We ran HISS on a slab model of the (100) surface of Sc4Ga2O (about 8 Å thick (on the ordered crystal's own axes)) and found that its work function is 3.1 eV.
When monoclinic BaAu2Al3 in C2/m is calculated with PET-OMat-S (machine-learned potential), the lowest optical phonon at the zone centre (negative if imaginary) is 38.65 cm⁻¹.
When Ba2LuInO5 in Cm is calculated with SevenNet-l3i5+D3(BJ) (machine-learned potential), the transverse speed of sound in a polycrystal is 2.347 km/s and the elastic Debye temperature is 299.5 K.
When a sheet of ZrNbSe4 in P2/m (1 layer) is calculated with v2-sregTM (remark: doubtful), the work function is 5.2 eV.
When CoNi2 in I41/amd is calculated with GGA-PBEsol, the net magnetic moment is 1.0 μB/atom.
When tetragonal ordered PbS0.5Se0.5 in P4/nmm is calculated with HSE, the computed widest gap near the Fermi level is 0.793 eV and the computed gap between filled and empty levels is 0.793 eV. As measured, PbS0.5Se0.5 (alloy, Fm-3m) has a band gap of 0.33 eV (300 K).
We ran r2SCAN-L on niobium substituting for silver (Nb_Ag) in chalcopyrite silver gallium telluride (12.5% Nb) and found that its computed widest gap near the Fermi level is 0.462 eV and its computed gap between filled and empty levels is 0.000 eV. In the lab, undoped AgGaTe2 (I-42d) shows a band gap of 1.32 eV.
We ran r2SCAN+rVV10 on lithium substituting for zinc (Li_Zn) in antiperovskite Ni3ZnC (1 in 8) and found that its density of states within about 0.4 eV of the Fermi level is 0.575 states/eV per atom.
When monoclinic AsP5 in Cm is calculated with rev-vdW-DF2, the formation energy is 0.0 eV/atom.
We ran GGA-PBEsol on the (001) surface of BaAuGe2 in Cmcm (8.9 Å film) and found that its work function is 3.5 eV.
When the (001) surface of orthorhombic niobium metal in Cccm (14.4 Å film) is calculated with PET-OMat-S (machine-learned potential), the surface energy is 1.8 J/m2. Experiment gives Nb (Im-3m) a mean surface energy of 2.1 J/m² (high temperature, printed temperature unit doubtful).
When monoclinic ordered PtS1.25Te0.75 in Pm is calculated with rVV10, the volume is 22 Å³/atom.
We ran r²SCAN on niobium substituting for titanium (Nb_Ti) in tetragonal TiIr4Zn2Ga in P4/mmm (1 in 4) and found that its density of states within about 0.4 eV of the Fermi level is 0.172 states/eV per atom.
We ran PET-OMat-S (machine-learned potential) on a neutral hydrogen interstitial defect (H_i) in rhombohedral Ca2Pd3Bi in R-3m (24-atom cell, from the pure elements) and found that its formation energy is -0.1 eV.
We ran GGA-PBEsol on the (11-20) surface of rhombohedral LaFe in R-3m (7.9 Å film) and found that its surface energy is 1.2 J/m2.
When tetragonal Ta4W5 in I4/mmm is calculated with EAM (force field), the shear modulus (Hill average) is 108.3 GPa, the Young's modulus (Hill average) is 284.1 GPa, the elastic constant C11 is 370.8 GPa, the elastic constant C12 is 197.4 GPa, the elastic constant C13 is 189.4 GPa and the elastic constant C33 is 369.1 GPa.
When the (101) surface of Ti2Co2Pd in P4/mbm (6.6 Å film) is calculated with GGA-PBEsol, the surface energy is 2.4 J/m2.
When cubic Ta3Mo5 in Im-3m is calculated with GGA-PBEsol, the computed band gap is 0.0 eV.
When rhombohedral NiCu2Al in R3m is calculated with PET-OMat-S (machine-learned potential), the elastic constant C44 is 52.14 GPa, the Poisson's ratio (Hill average) is 0.340, the longitudinal speed of sound in a polycrystal is 5.281 km/s, the transverse speed of sound in a polycrystal is 2.603 km/s and the elastic Debye temperature is 377.1 K.
When orthorhombic ordered In0.25Al0.75As0.25P0.75 in Pmm2 is calculated with MS2 (remark: doubtful: it includes the strain energy of another functional's geometry), the energy of mixing from InAl3As4 and InAl3P4 in the Pmm2 structure is 6.872 meV/atom.
When a slab model of the (110) surface of Y2PtIn (about 10 Å thick (on the ordered crystal's own axes), with Al for the outermost In) is calculated with HSE, the computed band gap is 0.0 eV.
We ran GGA-PBEsol on a neutral tin monovacancy (V_Sn) (next to 6 Sn and 6 Ti) in hexagonal TiNbCSn in P-6m2 (32-atom cell, from the pure elements) (remark: doubtful) and found that its formation energy is 2.0 eV.
We ran r2SCAN+D3(BJ) on the (100) surface of monoclinic Ba2ThAg2Se5 in C2/m (6.3 Å film) and found that its electron affinity is 3.0 eV.
When the (010) surface of orthorhombic sodium ozonide in Imm2 (8.1 Å film) is calculated with HSE03, the density of states within about 0.2 eV of the Fermi level is 0.264 states/eV per atom.